Computed values

r²SCAN predicts that Ga substituting for Ge in Hf3Zr2Ge3 in P63/mcm (1 in 12) has an a of 8.008 Å, a c-axis lattice parameter of 5.572 Å, an average distance from the dopant site to its 11 nearest neighbors of 2.938 Å and a change in average atomic volume of 0.170 %.
PBEsol predicts that B3Fe7 in P6_3mc, hexagonal has an a of 6.981 Å and a c-axis lattice parameter of 4.270 Å.
r²SCAN predicts that Ta3MoAs3P in Cm has an a of 12.03 Å, a b-axis length of 3.372 Å and a c-axis lattice parameter of 6.836 Å.
PBEsol predicts that CrIr5 in Amm2, orthorhombic has an a of 4.303 Å, a b-axis length of 2.705 Å, a c-axis lattice parameter of 14.04 Å, a density ρ of 20.58 g/cm³, a ⟨dNN⟩ of 2.642 Å and a shortest interatomic distance of 2.630 Å.
PBEsol predicts that ErZn2 in Imma, orthorhombic has an a of 4.428 Å, a b-axis length of 7.016 Å, a c-axis lattice parameter of 7.422 Å, a density ρ of 8.586 g/cm³, a ⟨dNN⟩ of 2.706 Å and a shortest interatomic distance of 2.546 Å.
r²SCAN gives P substituting for S in a sheet of NbS2 (1 in 24) an a of 3.412 Å, a thickness excluding van der Waals radii of 3.156 Å, an average distance from the dopant site to its 3 nearest neighbors of 2.462 Å and a relative change in area per atom of 1.045 %.
HSE06 gives Cs2F4V in I4/mmm, tetragonal (remark: not the ground state) an a of 4.289 Å, a c-axis lattice parameter of 14.90 Å, a density ρ of 4.758 g/cm³, a ⟨dNN⟩ of 2.372 Å and a shortest interatomic distance of 2.082 Å.
r²SCAN predicts that Cd substituting for In (site 2 of 3) in In3B3P5As in P3m1 (1 in 9) has an a of 3.647 Å, a c-axis lattice parameter of 19.16 Å, an average distance from the dopant site to its 4 nearest neighbors of 2.457 Å and a change in average atomic volume of -1.199 %.
rVV10 predicts that InSiTe3 in P-31m, trigonal has an a of 7.220 Å and a c-axis lattice parameter of 7.155 Å.
r²SCAN gives CoS6Ti3 in R-3, rhombohedral an a of 5.852 Å, a c-axis lattice parameter of 16.70 Å, a density ρ of 3.972 g/cm³, a ⟨dNN⟩ of 2.354 Å and a shortest interatomic distance of 2.325 Å.
r²SCAN gives AlScZr in I4mm, tetragonal an a of 3.186 Å and a c-axis lattice parameter of 12.39 Å.
r²SCAN gives Ti2Ni-type Hf2Rh an a of 12.30 Å. Experimentally, it has a = 12.317 Å (experimental value quoted from Ivanovic et al.).